{"compound": "InSnSb", "space_group": "P63mc", "system": "+2.4% uniaxial strain along [0001]", "method": "LDA", "theoretical bandgap [eV]": 0.00}
{"compound": "SbSO", "space_group": "I4/mmm", "method": "GGA-PBEsol", "theoretical bandgap [eV]": 0.00}
{"compound": "Pt5Se6Te4", "space_group": "P3m1", "system": "+2.25% uniaxial strain along [11-20]", "method": "rVV10", "theoretical bandgap [eV]": 0.00}
{"compound": "TaNbW₃", "space_group": "I4mm", "method": "LDA", "theoretical bandgap [eV]": 0.00}
{"compound": "ordered Ga₀.₆₂₅Al₀.₃₇₅Sb₀.₅As₀.₅", "space_group": "Amm2", "system": "-1.5% uniaxial strain along [100]", "method": "HSE", "theoretical bandgap [eV]": 0.87}
{"compound": "γ′-TaCo₃", "system": "+1.5% biaxial strain in the (001) plane", "method": "vdW-DF3-opt1", "theoretical bandgap [eV]": 0.00}
{"compound": "thortveitite-type In₂Si₂O₇", "system": "-1% uniaxial strain along [001]", "method": "DD-PBE0", "remark": "doubtful: the step to a band edge, which was taken from another method's bands, may not hold here", "theoretical bandgap [eV]": 6.19}
{"compound": "Rb₂AgAlCl₆", "space_group": "Fm3̄m", "method": "HSE", "theoretical bandgap [eV]": 3.73}
{"compound": "ordered BaLuAgSe₀.₅S₂.₅", "space_group": "Cm", "method": "r²SCAN", "theoretical bandgap [eV]": 1.34}
{"compound": "CaLaCdCu", "space_group": "F4̄3m", "method": "vdW-DF-C09", "theoretical bandgap [eV]": 0.00}
{"compound": "AlLaAgIn", "space_group": "F-43m", "method": "r²SCAN", "theoretical bandgap [eV]": 0.00}
{"compound": "BSb", "space_group": "F4̄3m", "method": "HSE", "theoretical bandgap [eV]": 1.26}
{"compound": "AuSbSn", "space_group": "F-43m", "method": "HSE", "theoretical bandgap [eV]": 0.00}
{"compound": "Ti₃Ag", "space_group": "Pm3̄n", "system": "-1% biaxial strain in the (001) plane", "method": "HISS", "theoretical bandgap [eV]": 0.00}
{"compound": "ordered Ga₀.₇₅Al₀.₂₅N", "space_group": "I4̄2m", "system": "+2.4% biaxial strain in the (001) plane, other dimensions held", "method": "HSE", "theoretical bandgap [eV]": 3.22, "expt.": "Ga0.75Al0.25N (alloy): optical gap = 4.2 eV (film, nanostructure, 10 K, approximate absorption edge, waveguide layer in GaN quantum dot heterostructure, photoluminescence excitation)"}
{"compound": "HgZnS2", "space_group": "Pmn21", "method": "HSE", "theoretical bandgap [eV]": 1.50}
{"compound": "PtRhSi", "space_group": "F4̄3m", "method": "GGA-PBEsol", "theoretical bandgap [eV]": 0.00}
{"compound": "BaPbS₂", "space_group": "Pm", "system": "on the lattice of BaSnS2", "method": "optB88-vdW", "theoretical bandgap [eV]": 1.38}
{"compound": "Co₂Sn₃Pb", "space_group": "Fmm2", "method": "WC", "theoretical bandgap [eV]": 0.00}
{"compound": "ordered Mg₀.₇₅Cd₀.₂₅Te₀.₂₅S₀.₇₅", "space_group": "R3m", "system": "+1% uniaxial strain along [11-20], other dimensions held", "method": "r²SCAN50", "theoretical bandgap [eV]": 4.80}
{"compound": "Cd₄HgZnS₆", "space_group": "P3m1", "method": "RS-DDH", "theoretical bandgap [eV]": 1.84}
{"compound": "TiPt₂Se₄Te₂", "space_group": "P3̄m1", "system": "-1% uniaxial strain along [11-20]", "method": "LDA", "theoretical bandgap [eV]": 0.00}
{"compound": "Ba₂BiTaO₆", "space_group": "C2/m", "system": "-1% uniaxial strain along [001]", "method": "HSEsol", "theoretical bandgap [eV]": 3.50, "expt.": "Ba2BiTaO6 (R-3): band gap = 3.2 eV (film, 40 nm, optical absorption)"}
{"compound": "LuH₂S₂Cl", "space_group": "P2₁/m", "method": "DD-RSH-CAM", "theoretical bandgap [eV]": 4.36}
{"compound": "Mg₂LaZnHg", "space_group": "Cmcm", "method": "r²SCAN", "theoretical bandgap [eV]": 0.00}
{"compound": "ordered AlP₀.₈As₀.₂", "space_group": "I4̄m2", "method": "ωB97X", "remark": "doubtful: the k-mesh, or the interpolation on it, may be too coarse", "theoretical bandgap [eV]": 7.61}
{"compound": "La₂PtSi₃", "space_group": "C2", "method": "HSE", "theoretical bandgap [eV]": 0.00}
{"compound": "hexagonal-diamond Ge", "method": "HSE", "theoretical bandgap [eV]": 0.32}
{"compound": "LaAl₂C₂", "space_group": "P3̄m1", "method": "HSE", "theoretical bandgap [eV]": 0.00}
{"compound": "Al₄NP₂As", "space_group": "Amm2", "method": "PBE0", "theoretical bandgap [eV]": 0.65}
{"compound": "Sc₂InAl₃N₆", "space_group": "P3̄m1", "method": "AM05", "theoretical bandgap [eV]": 1.10}
{"compound": "RbBe₃ZnPAs₂", "space_group": "Pmm2", "method": "r²SCAN", "theoretical bandgap [eV]": 0.72}